Computed values

WC run on Ba2TiSi2O8 (P4bm) (remark: doubtful: it includes the strain energy of another functional's geometry) finished: heat of formation = -3.1 eV per atom
GGA-PBE run on GeSe, two-dimensional structure finished: IP = 4.5 eV
PBE+U run on Sr2FeAl3O8 (P2_1) finished: V/N = 15 Å³ per atom
PET-OMat-S (machine-learned potential) run on MgZn3S4 (Pm), +1.2% uniaxial strain along [010] finished: E_strained − E_unstrained = 0.700 meV per atom, applied uniaxial stress (σ > 0 for tension) = 0.884 GPa
HSE run on Na3ScF6 (Fm-3m) finished: calculated band gap = 7.8 eV
DFT-LDA run on BaSrHf2O6 (P4/mmm), +2% uniaxial strain along [110] (remark: doubtful: the cells may differ in a second way, such as a distortion that only some of them made, so their differences needn't come from the stated change) finished: orientationally averaged effective hole mass (harmonic average) = 1.242 m_e
PBE+U run on BaCr2Mo2O11 (R-3m) finished: cell parameter a = 5.553 Å, c-axis lattice parameter = 28.13 Å
PET-OMAD-S (machine-learned potential) run on ScPb2PS6 (Fm-3m) finished: V/N = 20 Å³ per atom
GGA-PBE run on WMo5N6 (C2/m), +1.5% shear strain between [100] and [010] finished: electronic DOS in a window of about ±0.4 eV centered on the Fermi energy = 0.485 states/eV per atom, E_strained − E_unstrained = 1.795 meV per atom, shear stress τ = 3.818 GPa
GGA-PBE run on EuNi2Ge2 (I4/mmm), -1.5% uniaxial strain along [110], other dimensions held finished: total magnetic moment per atom = 1.4 μB/atom
TPSS run on YScAuGa (F-43m) finished: calculated band gap = 0.0 eV
PET-MAD-S 1.6 (machine-learned potential) run on GeSi2 (Cm) finished: V/N = 21 Å³ per atom
optB88-vdW run on HfSiO4 (Cmmm), -3% biaxial strain in the (001) plane finished: E_strained − E_unstrained = 28.30 meV per atom, average in-plane stress (σ_xx + σ_yy)/2 (tensile > 0) = -15.29 GPa
PET-OMat-S (machine-learned potential) run on MnFeNi6 (P4/mmm) finished: lowest Γ-point phonon frequency excluding acoustic modes (imaginary reported as negative) = 156.2 cm⁻¹
GGA-PBEsol run on ZrNF (F-43m), -0.5% uniaxial strain along [001] finished: static dielectric constant ε_0 = 35
GGA-PBEsol run on In (P6_3/mmc) (remark: doubtful) finished: electronic DOS in a window of about ±0.2 eV centered on the Fermi energy = 0.456 states/eV per atom, avg. Fermi velocity v_F = 10.40 10⁵ m/s
SCAN run on Ti2BiAlO6 (P4/mmm) (remark: doubtful) finished: electronic DOS in a window of about ±0.2 eV centered on the Fermi energy = 0.070 states/eV per atom
GGA-PBE run on Te (Cmmm) finished: electronic DOS in a window of about ±0.4 eV centered on the Fermi energy = 0.579 states/eV per atom
PBE+D3(BJ) run on SbVSe4 (P-6m2), +1% biaxial strain in the (11-20) plane finished: cell parameter a = 3.491 Å, c-axis lattice parameter = 12.95 Å, ρ_calc = 5.979 g/cm³, mean nearest-neighbor separation = 2.654 Å, d_min(V–first shell) = 2.535 Å, longest V–X distance (X = first-shell neighbor) = 2.546 Å
DFT-LDA run on Mo2SSe3 (Imm2), +2% biaxial strain in the (010) plane finished: calculated lowest direct band-gap energy E_dir = 0.937 eV
r²SCAN run on PbSb2Te4, two-dimensional structure finished: IP = 5.3 eV
GGA-PBEsol run on K2Sb2Al2O7 (P-3m1), +3.6% shear strain between [1-100] and [0001] finished: mean nearest-neighbor separation = 1.952 Å, d_min(K–first shell) = 2.826 Å, longest K–X distance (X = first-shell neighbor) = 3.015 Å
GGA-PBEsol run on BaCaBi (I4/mmm) finished: ρ_calc = 5.931 g/cm³, mean nearest-neighbor separation = 3.262 Å, cell parameter a = 4.892 Å, c-axis lattice parameter = 18.08 Å, mean bond length between the Ba site and its 8 nearest neighbours = 3.512 Å
optB88-vdW run on TiNb2N3 (P-3m1) finished: electronic DOS in a window of about ±0.2 eV centered on the Fermi energy = 0.449 states/eV per atom
GGA-PBE run on GaN, two-dimensional structure finished: electron affinity χ = 3.1 eV
GGA-PBEsol run on NbNi9Al2 (P4/mmm), -1.5% uniaxial strain along [100] (remark: doubtful) finished: electronic DOS in a window of about ±0.4 eV centered on the Fermi energy = 0.498 states/eV per atom
LAK run on Ag2PdSn (Pm), -1.5% biaxial strain in the (100) plane, other dimensions held finished: electronic DOS in a window of about ±0.2 eV centered on the Fermi energy = 0.328 states/eV per atom
GGA-PBE run on CsTlClBr (P4mm) finished: cell parameter a = 4.857 Å, c-axis lattice parameter = 7.297 Å, ρ_calc = 4.367 g/cm³, mean nearest-neighbor separation = 3.219 Å
PET-OMat-S+D3(BJ) (machine-learned potential) run on Ga5AlSb6 (Cm) (remark: without LO-TO splitting) finished: maximum zone-center phonon frequency (no LO-TO splitting) = 323 cm⁻¹
PBE+U run on CaMn3PtO6 (R-3c) finished: V/N = 12 Å³ per atom
GGA-PBE run on RbBe2BO3F2 (R32) finished: V/N = 13 Å³ per atom; vs measured: volume = 12.53 Å³/atom (293 K, diffraction)
rigid-ion Morse (force field) run on cubic BaSnO3 (Pm-3m) finished: E − E(Imma) = 0.00 meV per atom